RPBE run on ZrGeO4 (space group I41/a, no. 88) finished: heat of formation = -2.3 eV atom⁻¹
GGA-PBE run on Ba2GdInSe5 (space group Cmc21) finished: heat of formation = -1.7 eV atom⁻¹
B3LYP run on AlB2-type CrB2 finished: heat of formation = -0.2 eV atom⁻¹ [measured: formation enthalpy -30 kcal/mol, or -0.434 eV/atom (hexagonal)]
B3LYP run on La2Zr2O7 (space group Fd-3m, no. 227) finished: heat of formation = -3.9 eV atom⁻¹ [measured: formation enthalpy -4102 kJ/mol (powder, 298 K, high-temperature oxide melt drop solution calorimetry)]
r²SCAN run on Heusler Pd2HfAl (space group Fm-3m, no. 225) finished: heat of formation = -0.8 eV atom⁻¹
PBE+D3 run on chalcopyrite AgAlTe2 finished: heat of formation = -0.3 eV atom⁻¹
GGA-PBEsol run on Y2Fe14B (space group P42/mnm, no. 136) finished: heat of formation = -0.1 eV atom⁻¹
PBE+D3 run on D8₈ Mn5Si3 finished: heat of formation = -0.4 eV atom⁻¹ [measured: formation enthalpy -0.26 eV/atom (D88, 298 K)]
optB88-vdW run on Nb5Ga3 (space group I4/mcm) finished: heat of formation = -0.3 eV atom⁻¹ [measured: formation enthalpy -212 kJ/mol (give or take 0.018, by direct synthesis calorimetry)]
LDA run on cadmium thiogallate (CdGa2S4) finished: heat of formation = -0.7 eV atom⁻¹
r2SCAN+rVV10 run on gamma-AgI finished: heat of formation = -0.2 eV atom⁻¹ [measured: formation enthalpy -14.91 kcal/mol, or -0.3233 eV/atom (zinc blende (γ))]
HSE06+D3 run on rock-salt SrTe (space group Fm-3m) finished: heat of formation = -2.0 eV atom⁻¹
revPBE+D3 run on delafossite CuAlO2 (space group R-3m, no. 166) finished: heat of formation = -2.0 eV atom⁻¹
SCAN run on B2 IrAl (space group Pm-3m, no. 221) finished: heat of formation = -1.2 eV atom⁻¹ [measured: formation enthalpy -185 kJ/mol (give or take 0.018, by direct synthesis calorimetry)]
LDA run on Pb2NbO2(SeO3)2Cl (space group P21) finished: heat of formation = -1.7 eV atom⁻¹
GGA-PBEsol run on HgSO4 (space group Pmn21, no. 31) finished: heat of formation = -1.1 eV atom⁻¹ [measured: formation enthalpy -704.2 kJ/mol (orthorhombic, 298 K)]